* YAuS3 (space group No. 15): PET-MAD-S 1.6+D3(BJ) (machine-learned potential) volume 23 Å³ per atom
* ZnGaPS (space group No. 160), -1.5% equibiaxial strain in (0001): SevenNet-l3i5 (machine-learned potential) volume 20 Å³ per atom
* InBi3Te3 (space group No. 160), +2% equibiaxial strain in (0001): optB88-vdW volume 36 Å³ per atom
* ordered K0.5Li0.5Ta0.75Nb0.25O3 (space group No. 146): PBEsol volume 12 Å³ per atom
* TiTa3Mo4 (space group No. 35), +0.5% equibiaxial strain in (010): PET-OMat-S (machine-learned potential) volume 17 Å³ per atom
* TiNbSi4 (space group No. 22): LDA volume 14 Å³ per atom
* Fe3CoB4 (space group No. 6), uniaxial strain ε = -2% along [001]: PET-OMat-S (machine-learned potential) volume 8 Å³ per atom
* Mg3CdZn2O6 (space group P3m1), -1% biaxial strain in the (0001) plane: SevenNet-l3i5 (machine-learned potential) volume 13 Å³ per atom
* ZnPtAs2 (space group No. 160): PBEsol volume 22 Å³ per atom
* ordered Cd0.25Zn0.75S (space group No. 156): LDA volume 20 Å³ per atom
* Fe (space group I4/mmm): PET-OMat-S (machine-learned potential) volume 11 Å³ per atom; vs observed: Fe (Im-3m): volume 11.77 Å³/atom (300 K, diffraction)
* Ag (space group R-3m): EAM (force field) volume 17 Å³ per atom; vs observed: Ag (Fm-3m): volume 17.06 Å³/atom (diffraction)